Computed values

crystal, space group, experiment, theory, remark, result
monoclinic ordered Mg0.25Cd0.75Sb, Pc, -, hybrid DFT (HSE06), -, calculated minimum direct band gap 0.76 eV
CsPrZnSeS2, Pnma, -, r2SCAN+rVV10, 4f levels left out, calculated minimum direct band gap 2.75 eV
rhombohedral LiWSbO6, R3, -, hybrid DFT (HSE06), -, calculated minimum direct band gap 4.45 eV; calculated band gap including spin-orbit coupling 4.05 eV
cubic Lu2O3, Ia-3, band gap 5.79 eV (optical spectra), hybrid DFT (HSE06), -, calculated minimum direct band gap 5.36 eV
Sr2AgCu2V3O12, I41/a, -, DFT (r2SCAN), -, calculated minimum direct band gap 1.16 eV
ZnGa2SnN4, Pmn21, -, hybrid DFT (HSE06), -, calculated minimum direct band gap 2.08 eV
trigonal Ni2Zr3S6, P31m, -, hybrid DFT (HSE06), -, calculated minimum direct band gap 1.39 eV
orthorhombic InSi2P, Pmn21, -, r2SCANh, -, calculated minimum direct band gap 1.45 eV; crystallographic density Dx 3.72 g cm⁻³; signed distance to the hull of all other phases (positive above) 47 meV atom⁻¹